According to PBEsol, tetragonal Fe3PdNi12 (P4/mmm, #123) has a bulk modulus B of 223 GPa.

At the HSE06 level, fluorite CaF2 (biaxial ε_∥ = +1.5%, (110) plane) shows a cell volume per atom of 13.9 A^3/atom. Measurements on unstrained CaF2 (Fm-3m) find a volume of 13.59 Å³/atom (diffraction).

At the optB86b-vdW level, tetragonal TiCoNiAl (P42/mmc, #131) shows a density of states within about 0.4 eV of the Fermi energy of 0.815 states/eV per atom.

According to r2SCAN+D3(BJ), hexagonal SnSSe (P63mc, #186) ((0001) plane strained biaxially by +3%, remaining dimensions unchanged) has a calculated direct band gap of 1.325 eV.

According to HSE06, monoclinic Pb2GeSe4 (P21/m, #11) (in the Ba2GeSe4 lattice) has an average nearest-neighbor distance ⟨d_NN⟩ of 2.511 angstrom and a ⟨d_NN⟩ (Pb site, 11-fold coordination) of 3.584 angstrom.

At the BLYP level, hexagonal La3RhCd3Sn2 (P-62m, #189) (remark: doubtful: it includes the strain energy of another functional's geometry) shows a formation energy per atom of -0.59 eV/atom.

At the r2SCAN level, Sm2CrMoO8 (I-4m2) shows a calculated band gap E_g of 0.00 eV.

According to PET-MAD-S 1.6 (machine-learned potential), rhombohedral PbSn4S5 (R-3m, #166) has a polycrystalline shear modulus in the Voigt-Reuss-Hill approximation of 27.21 GPa, a Young's modulus E in the Hill approximation of 70.08 GPa, a C11 of 90.73 GPa, a C12 of 31.25 GPa, a C13 of 44.10 GPa and a C33 of 75.60 GPa.

At the LDA level, tetragonal SrMnGe (P4/nmm, #129) shows a cell volume per atom of 22.7 A^3/atom. When it is measured, the volume is 24.26 Å³/atom (diffraction).

According to PBEsol, YScCO (P63mc) (remark: without LO-TO splitting) has a highest phonon wavenumber at q = 0 (without LO–TO splitting) of 632 cm-1.

According to rVV10, monoclinic C2H6N4Se2 (P21/c, #14) (at a pressure of 4.5 GPa) has an electron band mass of 1.63 m_0.

At the r2SCAN+D3(BJ) level, monoclinic TaNbPtS6 (Cm, #8) shows a density of states within about 0.2 eV of the Fermi energy of 0.429 states/eV per atom.

At the r2SCAN level, orthorhombic AgInS2 (Amm2, #38) shows a calculated density of 4.802 g/cm3, an average nearest-neighbor distance ⟨d_NN⟩ of 2.462 angstrom, a lattice parameter a of 8.303 angstrom, a lattice parameter b of 8.224 angstrom and a cell parameter along the c axis of 11.62 angstrom. In experiments on AgInS2 (chalcopyrite, I-42d), the density is 5 g/cm³ (X-ray).

According to PBEsol, SrMgZnF6 (P312) (-1% biaxial strain in the (0001) plane) has a cell volume per atom of 13.8 A^3/atom.

According to SevenNet-l3i5+D3(BJ) (machine-learned potential), triclinic C20H14N2O8 (P-1, #2) has a cell volume per atom of 9.5 A^3/atom. Measurements on C20H14N2O8 (P-1) find a volume of 9.84 Å³/atom (296 K, diffraction).

According to PET-OMat-S (machine-learned potential), monoclinic VMoPd10 (C2/m, #12) has a formation energy per atom of -0.16 eV/atom.

At the r2SCAN level, tetragonal MgCuZn2O4 (I-42m, #121) (at a pressure of 2 GPa) shows a density of states within about 0.2 eV of the Fermi energy of 0.598 states/eV per atom, a DOS spin polarization near E_F of -99.91 % and a maximum site-projected spin moment of 0.602 μB.

At the r2SCAN level, tetragonal Ir8CuAg (P4/m, #83) shows a cell volume per atom of 14.2 A^3/atom.

At the PBEsol level, PtRh3Al4 (Im-3m) shows a density of states within about 0.2 eV of the Fermi energy of 0.532 states/eV per atom.

According to AM05, rhombohedral NaYSSe (R3m, #160) has a formation energy per atom of -1.74 eV/atom.

According to r2SCAN+rVV10, trigonal Ac2SeTeBr2 (P-3m1, #164) has a cell volume per atom of 31.5 A^3/atom.

According to HSE06, triclinic Zr10CrW (P-1, #2) (biaxial ε_∥ = -0.8%, (001) plane) has a calculated band gap E_g of 0.00 eV.

At the PBEsol level, orthorhombic Ga2AlPAs2 (Imm2, #44) (biaxial ε_∥ = -2%, (010) plane) (remark: without LO-TO splitting) shows a highest phonon wavenumber at q = 0 (without LO–TO splitting) of 427 cm-1.

According to LDA, hexagonal NbMnGa (P63/mmc, #194) has a cell volume per atom of 13.9 A^3/atom.

According to r2SCAN, rhombohedral CuBr3 (R-3m, #166) has a calculated density of 4.791 g/cm3, an average nearest-neighbor distance ⟨d_NN⟩ of 2.629 angstrom, a lattice parameter a of 3.892 angstrom, a cell parameter along the c axis of 24.04 angstrom and a ⟨d_NN⟩ (Cu site, 6-fold coordination) of 2.637 angstrom.

At the r2SCAN level, tetragonal NbNi4 (I4/m, #87) shows a calculated band gap E_g of 0.00 eV.

According to PBEsol, marcasite-type FeSe2 has a lowest optical phonon frequency at Γ (imaginary shown as negative) of 148.9 cm-1.

According to HSE06, trigonal CrPtGa (P3m1, #156) has a cell volume per atom of 15.2 A^3/atom.

According to PBEsol, tetragonal Mg4HfZrFe2Rh8 (I4/mmm, #139) has a formation energy per atom of -0.53 eV/atom.

According to PET-MAD-S 1.6 (machine-learned potential), orthorhombic Hf2Pt3 (Cmcm, #63) has a formation energy per atom of -1.17 eV/atom.

According to HSEsol, tetragonal Pb4SnS4Te (I4mm, #107) (+1% [100] uniaxial strain) has a calculated band gap E_g of 0.74 eV.

At the HSE06 level, monoclinic Al5P2AsSb2 (Cc, #9) shows a cell volume per atom of 24.1 A^3/atom.